Computed values

compound, symmetry, system, functional, remark, result, experimental value
W15CoB16, C2, "(010) surface, no spin", r²SCAN, -, E_surf 2.7 J/m2, -
orthorhombic Y3Zn3Al2(010) slab, "Cmcm, #63", -, r²SCAN, "on (010), C next to Y, H to Y and Zn", "Ea(CH4* dissociation, r2SCAN) 1.10 eV; r2SCAN activation energy for CH4 dissociation from the gas phase 0.868 eV; r²SCAN co-adsorption energy of adjacent CH4 fragments -0.38 eV; transition-state (TS) energy for CH4 splitting at the r2SCAN level 0.87 eV", -
cubic Cs3BiSe3(210) slab, "P2_13, #198", -, r²SCAN, -, E_surf 0.2 J/m2, -
CrB-type NbB, "Cmcm, #63", dilute Au dopant, r²SCAN, -, enthalpy of solution of Au substituting for Nb 3.16 eV; solution energy of Au on the Nb site at saturation 3.16 eV; Au_Nb defect relaxation volume ΔV_rel 0.8 Å^3; solute–vacancy binding energy of Au substituting for Nb 1.19 eV, -
ZnWO4, P2/c, (010) surface, r²SCAN+rVV10, -, semilocal electron affinity χ = E_vac − EC 3.98 eV; ionization potential (semilocal DFT) 7.36 eV, -
cubic W7Mo24Cr, "Fm-3m, #225", -, r²SCAN, -, density 12.12 g/cm3; energy relative to the most stable decomposition products 22 meV/atom; cohesive energy 6.06 eV/atom; electronic density of states at the Fermi level N(EF) 0.50 per eV per atom, -
GeSiS4, I-4, -, HSE06, -, calculated Eg (direct) 3.83 eV; calculated band-gap energy (incl. SOC) 3.63 eV; density 2.69 g/cm3; energy relative to the most stable decomposition products 38 meV/atom, -
Fe5CoGa2, Pbam, (201) surface, r²SCAN, -, E_vac − EF 4.8 eV, -
Ti2NbO6, P-31m, compare: mixture, PBEsol against the same mixture relaxed again, -, PBEsol energy relative to the mixture of competing phases 49 meV/atom, -
β-Ge3N4, "P6_3/m, #176", "bands: hse06, direction: fastest, kelvin: 300, field: 100, length: 50", ensemble Monte Carlo (on r²SCAN's valleys corrected by HSE06), -, average electron velocity over the first 50 nm at 100 kV/cm 1.69 10⁷ cm/s; μe along the field (Monte Carlo) 530 cm²/Vs, -
orthorhombic Zr2Rh5Ga, "Pbam, #55", -, r²SCAN, -, E_ads(H) from r2SCAN -1.00 eV; ΔE_OH* (r2SCAN) -1.447 eV; E_ads(H) − E_ads(OH) (r²SCAN) 0.45 eV, -
monoclinic Rh2In5(31-1) slab, "C2/m, #12", -, r²SCAN, -, ΔE_ads of undissociated H2 at the r²SCAN level -0.33 eV, -
Ta18Ga6BC5, C2/m, no spin, r²SCAN, -, density 14.14 g/cm3; cohesive energy 7.36 eV/atom; electronic density of states at the Fermi level N(EF) 0.386 per eV per atom, -
orthorhombic CuHg2Te3, "Imm2, #44", -, r²SCAN, -, net magnetic moment μ 0.0 μB per atom, -
LaMnO3, Pnma, -, r²SCAN, -, calculated bandgap 0.0 eV, band gap 1.3 eV (orthorhombic perovskite)
Ba3In4O9, R32, -, r²SCAN, -, separation between the STH level and the top of the valence band 1.48 eV; self-trapping energy of the hole polaron 0.64 eV; O-centered hole polaron level depth 1.48 eV, -
tetragonal Mg8ScAl15Ge8N32, "I-4, #82", -, r²SCANh, -, net magnetic moment μ 0.0 μB per atom, -
tetragonal Co8Ga, "I4/mmm, #139", Br interstitial defect, r²SCAN, -, relaxation volume of one Br interstitial 26.0 Å^3; ΔM_tot of the cell on adding one Br atom -0.58 Bohr magnetons, -
tetragonal Cr3Ni12Zn(101) slab, "P4/mmm, #123", -, r²SCAN, -, E_surf 2.1 J/m2, -
tetragonal Hg4Te3Se, "P-4m2, #115", -, r²SCAN+rVV10, -, area fraction of {001} facets in the Wulff shape 15.2 %, -
monoclinic Zn3Al2Te6(10-2) slab, "C2, #5", -, r²SCAN, -, E_surf 0.4 J/m2, -
NiCu3, Pm-3m, -, BEEF-vdW, -, formation energy 0.0 eV/atom, -
AgAlP2S6, C2, (001) surface, r²SCAN, "on (001), next to Al and S", transition-state (TS) energy for H2 splitting at the r2SCAN level 1.56 eV, -
cubic CoSi26C27(111) slab, "F-43m, #216", -, r²SCAN, -, E_surf 3.2 J/m2, -